DFT results

According to HSE06 hybrid DFT, indium(III) arsenate (space group #63) has a calculated minimum vertical gap between the valence and conduction bands of 3.72 eV, a mass density of 5.30 g/cm3 and a decomposition energy (negative if stable) of -83 meV per atom.

According to HSE06 hybrid DFT, Sc2W3O12 (space group Pbcn) has a calculated minimum vertical gap between the valence and conduction bands of 5.85 eV, a calculated E$_g$^SOC of 5.76 eV, a mass density of 4.37 g/cm3 and a decomposition energy (negative if stable) of -56 meV per atom. Measurements on it find a density of 4.49 g/cm³.

At the HSE06 hybrid DFT level, Ba3CdNb2O9 (space group P-3m1) shows a calculated minimum vertical gap between the valence and conduction bands of 4.63 eV.

At the HSE06 hybrid DFT level, NaZnAs (space group Pnma) shows a calculated minimum vertical gap between the valence and conduction bands of 1.05 eV, a mass density of 4.62 g/cm3 and a decomposition energy (negative if stable) of 11 meV per atom.

According to HSE06 hybrid DFT, tristrontium silicate (space group #140) has a calculated minimum vertical gap between the valence and conduction bands of 5.59 eV.

At the HSE06 hybrid DFT level, Tl$_2$GeS$_3$ (space group #2) shows a calculated minimum vertical gap between the valence and conduction bands of 2.88 eV, a mass density of 5.44 g/cm3 and a decomposition energy (negative if stable) of -6 meV per atom. In experiments on it, the density is 5.83 g/cm³ (triclinic, directly measured density).

According to HSE06 hybrid DFT, CsNdZnTe$_3$ (space group #63) (remark: 4f levels left out) has a calculated minimum vertical gap between the valence and conduction bands of 2.11 eV.

At the r2SCAN+U level, CoGa2O4 (space group Fd-3m) shows a calculated minimum vertical gap between the valence and conduction bands of 2.94 eV.

At the r2SCAN meta-GGA level, ErYAl$_2$O$_6$ (space group #26) (remark: 4f levels left out) shows a calculated minimum vertical gap between the valence and conduction bands of 6.47 eV.

At the HSE06 hybrid DFT level, CuMg2InS4 (space group I-42m) shows a calculated minimum vertical gap between the valence and conduction bands of 2.41 eV and a calculated E$_g$^SOC of 2.39 eV.

At the r2SCANh level, Bi$_2$Si$_2$O$_7$ (space group #12) shows a calculated minimum vertical gap between the valence and conduction bands of 3.49 eV, a calculated E$_g$^SOC of 2.97 eV, a mass density of 6.42 g/cm3 and a decomposition energy (negative if stable) of 60 meV per atom.

At the HSE06 hybrid DFT level, distorted-rutile niobium dioxide (space group #88) shows a calculated minimum vertical gap between the valence and conduction bands of 1.60 eV, a mass density of 5.94 g/cm3 and a decomposition energy (negative if stable) of -11 meV per atom. As measured, it has a density of 5.9 g/cm³ (single crystal, 293 K).

At the HSE06 hybrid DFT level, lithium orthothiophosphate (space group #121) shows a calculated minimum vertical gap between the valence and conduction bands of 4.04 eV.

At the HSE06 hybrid DFT level, Ba$_2$TiSnO$_6$ (space group #225) shows a calculated minimum vertical gap between the valence and conduction bands of 4.53 eV.

At the HSE06 hybrid DFT level, CsSnS$_3$ (space group #2) shows a calculated minimum vertical gap between the valence and conduction bands of 2.95 eV, a calculated E$_g$^SOC of 2.92 eV, a mass density of 3.48 g/cm3 and a decomposition energy (negative if stable) of -10 meV per atom. In experiments on CsSnS3 (P-1), the band gap is 2.44 eV (triclinic) and the density is 3.78 g/cm³ (triclinic, single crystal, X-ray density).

According to r2SCAN+rVV10, Mg3Al2Se6 (space group R3) has a calculated minimum vertical gap between the valence and conduction bands of 2.77 eV.

According to HSE06 hybrid DFT, zinc chromite (space group #227) has a calculated minimum vertical gap between the valence and conduction bands of 4.59 eV.

At the HSE06+D3 level, SrSeO3 (space group Pnma) shows a calculated minimum vertical gap between the valence and conduction bands of 5.43 eV, a mass density of 4.82 g/cm3 and a decomposition energy (negative if stable) of -131 meV per atom.

According to HSE06 hybrid DFT, MgAs$_2$O$_6$ (space group #162) has a calculated minimum vertical gap between the valence and conduction bands of 5.61 eV, a mass density of 5.02 g/cm3 and a decomposition energy (negative if stable) of -38 meV per atom.

According to HSE06 hybrid DFT, MgCd2Te3 (space group Cc) has a calculated minimum vertical gap between the valence and conduction bands of 2.15 eV and a calculated E$_g$^SOC of 1.86 eV.

According to HSE06 hybrid DFT, Cu$_2$CdSiTeS$_3$ (space group #8) has a calculated minimum vertical gap between the valence and conduction bands of 1.80 eV.

According to HSE06 hybrid DFT, kyawthuite (bismuth antimonate) has a calculated minimum vertical gap between the valence and conduction bands of 4.41 eV and a calculated E$_g$^SOC of 4.10 eV.

At the HSE06 hybrid DFT level, BiMg2FeO6 (space group R3) shows a calculated minimum vertical gap between the valence and conduction bands of 2.51 eV and a calculated E$_g$^SOC of 2.54 eV.

At the HSE06+D3 level, tetradymite-type Bi$_2$TeSe$_2$ shows a calculated minimum vertical gap between the valence and conduction bands of 1.04 eV, a mass density of 8.07 g/cm3 and a decomposition energy (negative if stable) of 39 meV per atom. In experiments on it, the density is 7.94 g/cm³ (skippenite, calculated from X-ray cell). In experiments on Bi2TeSe2 (alloy, R-3m), the band gap is 0.25 eV (ARPES at 10-80 K).

According to HSE06 hybrid DFT, lanthanum(III) tungstate (space group #15) has a calculated minimum vertical gap between the valence and conduction bands of 5.43 eV.

At the HSE06 hybrid DFT level, Mg$_4$Te$_3$Se (space group #115) shows a calculated minimum vertical gap between the valence and conduction bands of 3.06 eV and a calculated E$_g$^SOC of 2.78 eV.

According to HSE06 hybrid DFT, TiGeO4 (space group P-421m) has a calculated minimum vertical gap between the valence and conduction bands of 3.26 eV and a calculated E$_g$^SOC of 3.26 eV.

According to HSE06 hybrid DFT, kesterite-type copper zinc tin sulfide has a calculated minimum vertical gap between the valence and conduction bands of 1.31 eV.

At the HSE06 hybrid DFT level, α-boron shows a calculated minimum vertical gap between the valence and conduction bands of 2.50 eV. As measured, B (amorphous) has a smallest direct gap of 2.08 eV (298 K, onset of direct absorption, tentative assignment, 0.37 um film, optical absorption).

According to HSE06 hybrid DFT, CaSn(BO3)2 (space group R-3) has a calculated minimum vertical gap between the valence and conduction bands of 6.29 eV, a mass density of 4.16 g/cm3 and a decomposition energy (negative if stable) of -13 meV per atom. In experiments on CaSn(BO3)2 (R-3), the density is 4.2 g/cm³ (nordenskiöldine).

According to HSE06 hybrid DFT, barium ditelluride (space group #140) has a calculated minimum vertical gap between the valence and conduction bands of 1.95 eV.

According to r2SCAN+rVV10, Ge$_3$TeSe$_2$ (space group #156) has a calculated minimum vertical gap between the valence and conduction bands of 0.63 eV.